optB86b-vdW run on PdAuAl₄, slab cut parallel to the (101) plane, ~14 Å thick ({111} of the parent cubic lattice) finished: vacuum work function = 4.5 eV
HSE06 run on YFeCo₃B (P6/mmm, #191), O_B, substituted fraction x = 1/6 (remark: doubtful: it includes the strain energy of another functional's geometry) finished: substitutional energy = -0.6 eV
PBEsol run on WAs₂ (C2/m, #12), Bi_As (8-fold site), substituted fraction x = 1/24 finished: substitutional energy = 1.6 eV
HSE06 run on Ta₇Ir₆ (101̄1) (R3̄m, #166), film thickness 13.4 Å finished: theoretical band gap = 0.0 eV
PBEsol run on Bi₂AsSe (101̄0) (R3̄m, #166), film thickness 10.6 Å finished: vacuum work function = 4.2 eV
rVV10 run on MoW₂ZrS₆Te₂ (Imm2, #44) finished: E_f = -0.8 eV/atom
r2SCAN run on ScHfRuCo (110) (F4̄3m, #216), film thickness 6.7 Å finished: surface energy γ = 2.3 J/m²
MACE-MPA-0 (machine-learned potential) run on TiRhCoSn (F-43m), In substituting for Sn, 1 in 8 (remark: not the ground state) finished: substitutional energy = 0.2 eV
MACE-MPA-0 (machine-learned potential) run on stannite-type Cu₂ZnSnS₄, Hf_Sn, substituted fraction x = 1/4 finished: substitutional energy = -2.7 eV
PET-MAD-S 1.6 (machine-learned potential) run on Zr₃Ir₂AuAl₃ (P6̄2m, #189) finished: E_f = -0.9 eV/atom
HISS run on BaLa₂SnO₆ (001) (P2₁/c, #14), film thickness 17.4 Å finished: theoretical band gap = 4.4 eV
HSE06 run on RbLiBr₂ (P4/nmm, #129) finished: theoretical smallest valence-to-conduction band gap at the same k-point = 5.396 eV
PBEsol run on NiAgIn₂ (010) (Imm2, #44), film thickness 10.8 Å (remark: doubtful: the cell's symmetry or starting geometry may have kept it from a lower structure) finished: electronic density of states near the Fermi level (within about 0.2 eV) = 0.434 states/eV per atom
r2SCAN run on HfZr₃Nb (010) (P1̄, #2), film thickness 14.0 Å finished: surface energy γ = 1.7 J/m²
r2SCAN run on CaCuO2 (P4/mmm), Sc substituting for Cu, 1 in 8 finished: substitutional energy = -5.1 eV
r²SCAN+D3(BJ)-ATM run on alpha-V2O5 (Pmmn), (100) surface, 8.8 Å film (remark: doubtful: the cell isn't fully relaxed) finished: theoretical smallest valence-to-conduction band gap at the same k-point = 1.805 eV [lab value: bulk V2O5 (Pmmn): smallest direct gap = 2.3 eV (powder, diffuse reflectance)]
r2SCAN run on NbNi9Cu2 (P4/mmm) finished: electronic density of states near the Fermi level (within about 0.4 eV) = 0.915 states/eV per atom, degree of spin polarisation around E_F = -52.31 %, maximum site-projected spin moment = 0.690 μ_B
LDA run on MgZrSn (P4/nmm) finished: electronic density of states near the Fermi level (within about 0.2 eV) = 0.488 states/eV per atom
SevenNet-l3i5 (machine-learned potential) run on Pt₈Cu (I4/mmm, #139) finished: Voigt–Reuss–Hill shear modulus = 58.86 GPa, modulus of elasticity (Hill average) = 161.8 GPa, C11 = 317.4 GPa, C12 = 142.1 GPa, C13 = 190.4 GPa, C33 = 260.2 GPa
PBEsol run on Rh₂Al₅ (P6₃/mmc, #194), Zn_Rh (12-fold site), substituted fraction x = 1/8 finished: substitutional energy = 3.3 eV
HSE06 run on Mg₃Cd₂HgTe₆ (Cm, #8), neutral v_Te (site 3 of 6), 36-site supercell finished: mean outward displacement of first-shell atoms from the defect site = -0.056 Å, maximum atomic displacement in the host lattice = 0.925 Å
r2SCAN run on Rh₇Pt₅ (C2/m, #12), Au_Rh (next to 5 Pt and 7 Rh), substituted fraction x = 1/21 (remark: doubtful: it includes the strain energy of another functional's geometry) finished: substitutional energy = 0.7 eV
PET-MAD-S 1.6 (machine-learned potential) run on Nb₄B₂SnS (P6̄m2, #187) (remark: without LO-TO splitting) finished: top zone-centre optical mode = 627 cm⁻¹
HSE06 run on YbAg₂Si₂ (100) (I4/mmm, #139), film thickness 8.3 Å (remark: doubtful) finished: vacuum work function = 4.0 eV